Simulation summary

Formula, Space group, Case, Method, Remark, Result, experiment
TaHf2MoCo2, Fmm2, -, GAM, -, energy of formation -0.05 eV per atom, -
Ba2TeCl2, #164, -, DFT (PBEsol), doubtful, hole mass (harmonic mean over directions) 1.688 m_e, -
WMo3Se8, #187, -0.75% [11-20] uniaxial strain, HSE06+D3(BJ), -, volume 18.8 Å³ per atom, -
Pb6S3SeTe2, #12, -, DFT (PBEsol), without LO-TO splitting, top optical phonon 187 cm⁻¹, -
Au2ZnGeS4, #82, -, DFT (LDA), -, highest zone-centre vibration of the computed cell 364.5 cm⁻¹, -
Ca4La4IrRu, #139, ε_biax = -0.5% in the (001) plane, PET-OMat-S (machine-learned potential), -, lowest optical phonon at the zone centre (negative if imaginary) -34.47 cm⁻¹, -
BiSBr, P21/m, -0.8% biaxial strain in the (100) plane, HSE06+D3, -, volume 31.0 Å³ per atom, unstrained BiSBr (Pnma): volume = 26.00 Å³/atom (diffraction)
PdAuAgIn, #131, -, r2SCAN+SOC, -, volume 17.3 Å³ per atom, -
Li2BaHfO4, #121, -, MGGAC, -, hole mass (harmonic mean over directions) 1.513 m_e, -
W2PtIr, #38, using the W2PtAg cell parameters, DFT (r2SCAN), "doubtful: the k-mesh, or the interpolation on it, may be too coarse", electron-phonon coupling constant λ 1.013; electrons' mean free path at 300 K 2.086 nm, -
InAl3P2As2, #38, +3.6% [100] uniaxial strain, DFT (r2SCAN), -, lattice constant a 4.152 Å; lattice constant b 8.042 Å; lattice constant c 11.15 Å; density 3.636 g/cm³; mean distance to the nearest neighbour 2.435 Å; shortest distance from P to its first shell of neighbours 2.396 Å, -
RuPdInGa, #47, -, DFT (PBEsol), -, bulk modulus 176 GPa, -
In2LuAlSe5S, #1, -, DFT (r2SCAN), -, hole mass (harmonic mean over directions) 0.760 m_e; highest zone-centre vibration of the computed cell 307.1 cm⁻¹; energy of mixing from In2LuAlS6 and In2LuAlSe6 in the R3 structure 0.457 meV/atom, -
trigonal Se, #152, -0.75% [1-100] uniaxial strain, r2SCAN+D3(BJ), doubtful: it relaxed to a cell whose proportions differ from the given one's by over 8%; without LO-TO splitting, top optical phonon 234 cm⁻¹, "unstrained Se (trigonal, P3121): highest zone-centre phonon = 238 cm⁻¹ (A1 mode, Raman)"
Ba4MgZn3Ge4, #121, -, HSEsol, -, calculated band gap 0.00 eV, -
Sn2W2S3Se5, Pm, -, rVV10, -, volume 23.5 Å³ per atom, -
cubic Laves phase TaCr2, -, ε_biax = +2.25% in the (111) plane, hybrid DFT (HSE06), -, "density of states within about 0.2 eV of the Fermi level 0.543 states/eV per atom; energy relative to the unstrained cell 16.27 meV/atom; mean in-plane stress, positive in tension 8.314 GPa", -
GaInAs2, #166, -, SOGGA, -, energy of formation -0.05 eV per atom, -
MgHfRuAu, #216, -, PET-MAD-S 1.6 (machine-learned potential), without LO-TO splitting, top optical phonon 271 cm⁻¹, -
HfCuZn4, #191, -, DFT (PBEsol), -, "resistivity times mean free path, ρλ (in the basal plane) 13.69 10⁻¹⁶ Ω m²; resistivity times mean free path, ρλ (along c) 7.677 10⁻¹⁶ Ω m²; Poisson's ratio (Hill average) 0.361; longitudinal speed of sound in a polycrystal 4.199 km/s; transverse speed of sound in a polycrystal 1.956 km/s; elastic Debye temperature 268.4 K", -
Pb3Ge2Se2Te3, R3m, -, DFT (PBEsol), -, calculated smallest direct gap 0.380 eV, -
Mg4Zn3O7, #139, ε_biax = -3% in the (001) plane, rigid-ion Morse (force field), -, volume 9.0 Å³ per atom, -
BaHfRhP2, #22, -, HSE12, -, calculated band gap 0.00 eV, -
CsTlCu2Br3Cl, P1, +2.4% biaxial strain in the (001) plane, DFT (r2SCAN), -, strain normal to the (001) plane -2.852 %, -